Simulation summary

DFT-PBEsol gives TaVO5 (space group P2/m) (on the lattice of TaNbO5) an average nearest-neighbor distance ⟨d_NN⟩ of 1.857 Å and an average of the 6 shortest interatomic distances from the V site of 1.952 Å. DFT-PBEsol predicts that HfTi2VSi4 (space group Pmm2) has a formation energy of -0.5 eV atom⁻¹. PBE+D3(BJ) gives Sn3ZnO4 (space group Pmm2) (-1.5% biaxial strain in the (001) plane) a static k value of 16. vdW-DF-C09 predicts that ZrPdS4 (space group P2/m) (remark: without LO-TO splitting) has a highest phonon wavenumber at q = 0 (without LO–TO splitting) of 339 cm⁻¹. rev-vdW-DF2 gives NbWSe4 (space group P-3m1) a formation energy of -0.7 eV atom⁻¹. LDA+SOC gives Al4P3As (space group P-4m2) (biaxially strained by +0.75% in the (001) plane) (remark: doubtful) an electron band mass of 0.31 mₑ. DFT (LDA) predicts that CuInAl4S8 (space group R3m) has a calculated band-gap energy of 0.9 eV. MACE-MPA-0 (machine-learned potential) gives SrSn2As2 (space group R-3m) a mean atomic volume of 28 Å^3/atom. Measurements on it find a volume of 27.27 Å³/atom (diffraction).